{"formula": "C7Si6Sn", "sg": "R3m", "case": "under uniaxial strain of -3% in the [1-100] direction", "xc": "PET-OMat-S (machine-learned potential)", "volume [Å³ per atom]": 11.0}
{"formula": "K4Sb2Zn", "sg": "C222_1", "xc": "r2SCAN", "volume [Å³ per atom]": 39.2}
{"formula": "STe2Y2", "sg": "R-3m", "xc": "MACE-MPA-0+D3(BJ) (machine-learned potential)", "volume [Å³ per atom]": 29.4}
{"formula": "vacancy-ordered double perovskite Br6K2Sn", "sg": "Fm-3m", "case": "+0.8% equibiaxial strain in (001)", "xc": "SevenNet-0 (machine-learned potential)", "volume [Å³ per atom]": 35.4}
{"formula": "MnCo3", "sg": "Pm-3m", "xc": "optB88-vdW", "remark": "doubtful", "volume [Å³ per atom]": 10.3}
{"formula": "Co3Li2NiO8", "sg": "R3m", "xc": "MACE-MPA-0 (machine-learned potential)", "volume [Å³ per atom]": 9.5}
{"formula": "HfSi", "sg": "Cmmm", "xc": "PBEsol", "volume [Å³ per atom]": 17.1, "lab value": "HfSi (Pnma): volume 16.97 Å³/atom (diffraction)"}
{"formula": "ordered Zr0.25Ti0.75Se2", "sg": "P-4m2", "case": "-2% equibiaxial strain in (100)", "xc": "MACE-MPA-0 (machine-learned potential)", "volume [Å³ per atom]": 24.0}